DFT results

compound	space group	experimental value	theory	volume [Å³ per atom]
NbWMo2	Fm-3m	-	optB86b-vdW	16.1
BiSnSbTe4	No. 11	-	r²SCAN+rVV10	33.5
hexagonal C40 titanium disilicide	-	TiSi2 (Fddd): volume 14.14 Å³/atom (diffraction)	PET-OMat-S (machine-learned potential)	14.1
HfPo	No. 194	volume 23.95 Å³/atom (diffraction)	HSE06 hybrid DFT	25.5